Calculated properties

When Zr₃TaC₂N₂ (R-3m) ((0001) in-plane biaxial strain of +3%, no out-of-plane cell relaxation) is calculated with GGA-PBEsol, the density of states within about 0.2 eV of the Fermi level is 0.318 states/eV per atom, the energy relative to the unstrained cell is 40.34 meV/atom and the mean in-plane stress, positive in tension is 17.16 GPa.

We ran HSE06 hybrid DFT on intermetallic ZrAgIn (F-43m) (remark: doubtful: the gap is so narrow that the bands may be crossed or inverted) and found that its computed smallest direct gap is 0.250 eV.

When potassium sodium cadmium oxide (KNaCdO₂) (C2/m) is calculated with HSE06 hybrid DFT, the computed band gap is 2.5 eV.

We ran r2SCAN meta-GGA on Ca₆S₅Se (C2/m) and found that its shortest distance from Ca to its first shell of neighbours is 2.821 Å and its longest distance from Ca to its first shell of neighbours is 2.916 Å.

We ran GGA-PBEsol on SbRh₃ (Pm-3m) and found that its volume is 15 Å³/atom.

We ran HSE06 hybrid DFT on Ag3Al (I4/mmm) (remark: doubtful: it includes the strain energy of another functional's geometry) and found that its formation energy is 0.0 eV/atom.

As measured, unstrained TaPd2 (Immm) has a volume of 15.36 Å³/atom (diffraction). When intermetallic TaPd₂ (Immm) (-1.5% [001] uniaxial strain) is calculated with PET-OMat-S (machine-learned potential), the volume is 16 Å³/atom.

When AgPN₂ (I-42d) is calculated with GAM, the elastic constant C13 is 136.6 GPa, the elastic constant C33 is 242.2 GPa, the elastic constant C44 is 115.8 GPa, the Poisson's ratio (Hill average) is 0.280, the longitudinal speed of sound in a polycrystal is 6.878 km/s and the transverse speed of sound in a polycrystal is 3.800 km/s.